ordered Mg₀.₂Cd₀.₈S (I4̄m2, No. 119) by WC → mh* (harmonic average over directions) 0.390 m0
ZrTiGe2O8 (Immm) by MACE-MPA-0 (machine-learned potential) → V/N 10.9 Å³ per atom
ordered Bi₂Se₀.₅Te₂.₅ (C2/m, No. 12) by SevenNet-0+D3(BJ) (machine-learned potential) → V/N 32.6 Å³ per atom
CuCdAlSe₃ (Cm, No. 8) by r2SCAN+D3(BJ)-ATM → calculated band-gap energy 0.68 eV
SrAuZnGa₂ (I4̄m2, No. 119) by GAM → DOS near EF (about ±0.2 eV) 0.480 states/eV per atom
LiAlO₂ (lithium aluminate) (I4̄2d, No. 122) by optB88-vdW → V/N 10.2 Å³ per atom [observed: LiAlO2 (P41212): volume = 10.52 Å³/atom (diffraction)]
Co₅SbTe₂ (I4/mmm, No. 139) by r2SCAN+rVV10 → lowest zone-center optical phonon frequency (negative if imaginary) 81.78 cm-1
As₄TeSe₃Cl₄ (P1, No. 1) by rVV10 → electron effective mass m* 0.31 m0
ScRhH₆ (R3̄m, No. 166) by PET-OMat-S (machine-learned potential) → bulk modulus 80 GPa
Ba2Al2O5 (C2/m) by PET-OMAD-S (machine-learned potential) → Voigt–Reuss–Hill shear modulus 58.67 GPa, aggregate Young's modulus Y (VRH) 149.2 GPa, ν (Hill average) 0.272, polycrystalline P-wave velocity 5.898 km s⁻¹, speed of sound (shear waves, polycrystal) 3.303 km s⁻¹, θD^el 453.9 K
ordered Zn₀.₇₅Hg₀.₂₅S₀.₇₅Te₀.₂₅ (Pmm2, No. 25) by DFT (PBEsol) → lowest zone-center optical phonon frequency (negative if imaginary) 20.84 cm-1
HfWS₂Te₂ (P3m1, No. 156) by r2SCAN+rVV10 → density 7.969 g/cm3, avg. NN distance rNN 2.590 Å, unit-cell edge length a 3.508 Å, cell parameter along the c axis 13.33 Å, mean distance between the hafnium site and the 3 closest atoms 2.493 Å
ordered MgZr₀.₅Ti₀.₅N₂ (P2/m, No. 10) by DFT-LDA → formation energy -1.94 eV atom⁻¹
AgCoSeS (Cm) by B3PW91 (remark: doubtful: it includes the strain energy of another functional's geometry) → AgCoS₂–AgCoSe₂ mixing energy (R3̄m endmembers as reference) 5.067 meV atom⁻¹
MgHfZnGa (Pmmm, No. 47) by PET-OMat-S (machine-learned potential) → formation energy -0.27 eV atom⁻¹
Ca₃Zn₂Ga (P4/mmm, No. 123), under biaxial strain of +0.5% in the (100) plane by DFT (r2SCAN) (remark: without LO-TO splitting) → highest optical phonon frequency at Γ 178 cm-1
YNi₂P₂ (P3̄m1, No. 164) by DFT (r2SCAN) → density 5.701 g/cm3, avg. NN distance rNN 2.328 Å, unit-cell edge length a 3.760 Å, cell parameter along the c axis 6.381 Å, mean distance between the yttrium site and the 6 closest atoms 2.821 Å
LaRhPt (Imma, No. 74) by hybrid DFT (HSE06) → calculated band-gap energy 0.00 eV
ordered Al₀.₂₅In₀.₇₅P₀.₂₅As₀.₂₅Sb₀.₅ (Cm, No. 8) by DFT (PBEsol) → DOS near EF (about ±0.4 eV) 0.075 states/eV per atom, Voigt–Reuss–Hill shear modulus 24.49 GPa, aggregate Young's modulus Y (VRH) 63.52 GPa, frequency of the highest optical mode at Γ in the computed cell 322.7 cm-1, In₄PAsSb₂–Al₄PAsSb₂ mixing energy (Cm endmembers as reference) 22.27 meV atom⁻¹, ν (Hill average) 0.297
La₂YMoO₆ (P1, No. 1) by WC (remark: not the ground state; doubtful: it includes the strain energy of another functional's geometry) → Y₃MoO₆–La₃MoO₆ mixing energy (R3̄ endmembers as reference) 10.56 meV atom⁻¹
LiScTe₂ (P3̄m1, No. 164) by hybrid DFT (HSE06) → calculated smallest direct gap 2.100 eV, mh* (harmonic average over directions) 0.286 m0
Ta₅Pt (Cmmm, No. 65) by hybrid DFT (HSE06) → formation energy -0.28 eV atom⁻¹
Pb₂SnSTe₂ (Imm2, No. 44) by AM05 → V/N 30.2 Å³ per atom
CsLiCdTe2 (I-4m2) by DFT (PBEsol) → mh* (harmonic average over directions) 0.412 m0, Voigt–Reuss–Hill shear modulus 12.45 GPa, aggregate Young's modulus Y (VRH) 31.06 GPa, single-crystal elastic constant C11 45.13 GPa, single-crystal elastic constant C12 8.13 GPa